When Fe3Ca2O8 (space group No. 2) is calculated with r2SCAN, the energy of formation is -2.1 eV/atom.

When Rh2KTe2 (space group No. 139) is calculated with the learned potential PET-MAD, at its own relaxed structure and not DFT's, the volume in a learned potential, at its own relaxed structure is 25.28 Å³ per atom, the formation energy in a learned potential, at its own relaxed structures is -0.570 eV per atom and the energy above rivals in a learned potential, at its own relaxed structures is 42 meV per atom.

When CoK2O3 (space group No. 64) is calculated with r2SCAN+U, the net moment is 0.0 μB/atom.

We ran r2SCAN on CuFe3O6 (space group R32) and found that its largest atomic moment is 3.82 μB, its magnetisation is 0.00 T and its lead of parallel spins over the best other order is -149 meV per magnetic atom.

We ran r2SCAN on Mn2CrK3P3 (space group No. 67) and found that its density is 3.01 g/cm³, its cohesive energy is 3.12 eV/atom and its states at Fermi level is 0.169 per eV per atom.

We ran r2SCAN+U on MnCoF6 (space group No. 15) and found that its largest atomic moment is 3.24 μB, its magnetisation is 0.00 T and its lead of parallel spins over the best other order is -73 meV per magnetic atom.

We ran r2SCAN on AcMn2Ge2 (space group I4/mmm) and found that its density is 7.62 g/cm³, its energy above competing phases is -158 meV/atom, its cohesive energy is 4.16 eV/atom and its states at Fermi level is 0.29 per eV per atom.

We ran PBE on LiSrAs (space group P4/nmm) and found that its theoretical band gap is 0.9 eV.

When Zr5Ge3C (space group P63/mcm) is calculated with PBE, the net moment is 0.0 μB/atom.

We ran r2SCAN+rVV10 on BaN6 (space group No. 11) and found that its energy of formation is -0.3 eV/atom. In the lab, it shows a formation enthalpy of -22.3 kJ/mol (monoclinic, 298 K).

When Cd2CaAs2 (space group No. 164) is calculated with r2SCAN, the net moment is 0.0 μB/atom.

We ran r2SCAN on Ru4Mg3Sb3 (space group No. 139) and found that its density is 7.82 g/cm³, its energy above competing phases is 28 meV/atom, its cohesive energy is 4.10 eV/atom and its states at Fermi level is 0.47 per eV per atom.

When WZnPb2O6 (space group No. 148) is calculated with HSE06, the theoretical band gap is 3.5 eV.

When BiGdTe (space group No. 139) is calculated with r2SCAN+rVV10, the largest atomic moment is 7.08 μB, the magnetisation is 0.00 T, the size of the spin polarisation at Fermi level is 0.0 % and the lead of parallel spins over the best other order is -7 meV per magnetic atom.

When PdNiAc2O6 (space group No. 148) (transition: Néel) is calculated with r2SCAN linear response, mean field, the mean-field Néel temperature by linear response is 182 K.

When PbF2 (space group No. 194) is calculated with PBE, the net moment is 0.0 μB/atom.

When Li5CuO3 (space group Cccm) is calculated with r2SCAN, the energy of formation is -1.7 eV/atom.

When CrMn3Li2O8 (space group No. 12) is calculated with r2SCAN+U, the density is 4.27 g/cm³ and the energy above competing phases is -2 meV/atom.

When SnNa4O3 (space group No. 9) is calculated with PBE, the density is 2.94 g/cm³, the energy above competing phases is 43 meV/atom and the cohesive energy is 3.45 eV/atom.

We ran r2SCAN+U on Ir4Cr3O14 (space group No. 58) (remark: the magnetic order is undecided) and found that its net moment is 0.0 μB/atom.

We ran r2SCAN on Gd3Pt5Se (space group I4/mmm) and found that its bulk modulus is 119 GPa.

When KVBr3 (space group Pnma) is calculated with r2SCAN, the volume is 30 Å³/atom.

We ran r2SCAN on CsMnCr(CN)6 (space group F-43m) and found that its net moment is 0.1 μB/atom.

We ran r2SCAN on KB3H3 (space group Fm-3m) and found that its volume is 12 Å³/atom. When it is measured, the volume is 12.33 Å³/atom (diffraction).

When AlNi3RbO8 (space group No. 166) is calculated with r2SCAN+rVV10, the energy of formation is -1.6 eV/atom.

When TiMnPd (space group P4/nmm) is calculated with r2SCAN, the net moment is 0.0 μB/atom.

We ran PBE on Ni3Be4B3 (space group P63mc) and found that its density is 4.94 g/cm³, its energy above competing phases is 94 meV/atom, its cohesive energy is 4.99 eV/atom and its states at Fermi level is 0.24 per eV per atom.

We ran r2SCAN+rVV10 on Mg3SbBr3 (space group No. 221) and found that its net moment is 0.0 μB/atom.

We ran PBEsol+DMFT at 600 K with a fixed double counting on Ni5H (space group No. 87) (double counting: fixed, kelvin: 600) and found that its magnetic ions' share of the states at the poorer edge of the gap by DMFT, taken as 0 if there is no gap or a wide band sets it is 0.0 %.

We ran r2SCAN+rVV10 on AgAuSe (space group Fddd) and found that its density is 9.45 g/cm³, its cohesive energy is 3.27 eV/atom and its states at Fermi level is 0.023 per eV per atom.

We ran r2SCAN on NbCu3Se3S (space group No. 160) and found that its net moment is 0.0 μB/atom.

When cubic Laves phase Os2Np is calculated with the free ion's multiplets, the free f ion's effective moment at 300 K is 3.8 μB.